Q: What does r2SCAN meta-GGA give for cubic NbRhSi [F-43m]?
A: The c44 is 103.3 GPa, the Poisson's ratio (Hill) is 0.316, the polycrystalline longitudinal sound velocity is 6.528 km/s, the transverse sound velocity vt of the polycrystalline aggregate is 3.386 km/s and the θD^el is 439.6 K.

Task: estimate the HSE06 hybrid DFT result for monoclinic LaInSe2 [P2_1].
Answer: frequency of the lowest Γ-point optical mode (negative values denote imaginary frequencies) 24.89 cm⁻¹

Q: What does DFT (PBEsol) give for monoclinic Sc2O3 [C2/m] (same cell size and shape as Ga2O3) (remark: doubtful: a control may not isolate what it is meant to, or may not be quite as described; without LO-TO splitting)?
A: The maximum zone-center phonon frequency (no LO-TO splitting) is 766 cm⁻¹.
When unstrained Sc2O3 (Ia-3) is measured, the highest zone-centre phonon is 669 cm⁻¹ (powder, Raman).

Task: estimate the DD-r2SCANH result for YCd2AsO6 [R3] (on the lattice of YCd2SbO6).
Answer: calculated Eg (direct) 3.849 eV

Task: estimate the PET-MAD-S 1.6 (machine-learned potential) result for ZrPt5Sb [P4/mmm].
Answer: c44 48.10 GPa, Poisson's ratio (Hill) 0.324, polycrystalline longitudinal sound velocity 3.750 km/s, transverse sound velocity vt of the polycrystalline aggregate 1.915 km/s and θD^el 244.4 K

Q: What does r2SCAN meta-GGA give for tetragonal Na4Be4AsP3 [I4mm] (remark: without LO-TO splitting)?
A: The maximum zone-center phonon frequency (no LO-TO splitting) is 588 cm⁻¹.

Task: estimate the r2SCAN meta-GGA result for tetragonal Mo3Ru [P4/mmm].
Answer: electronic DOS in a window of about ±0.2 eV centered on the Fermi energy 1.140 states/eV per atom, ⟨vF⟩ 3.645 10⁵ m/s, direction-averaged Drude plasma frequency 6.731 eV, intraband plasma frequency ωp (E ∥ ab) 6.985 eV, Drude plasma energy ħω_p along the c axis 6.191 eV and product of resistivity and electron mean free path, averaged over directions 5.441 10⁻¹⁶ Ω m²

Q: What does DFT (PBEsol) give for orthorhombic Mg5Y [Cmmm] (under +2.4% shear between [001] and [100])?
A: The electronic DOS in a window of about ±0.2 eV centered on the Fermi energy is 0.603 states/eV per atom, the ΔE vs. the undeformed cell is 1.386 meV per atom and the stress in shear is 0.789 GPa.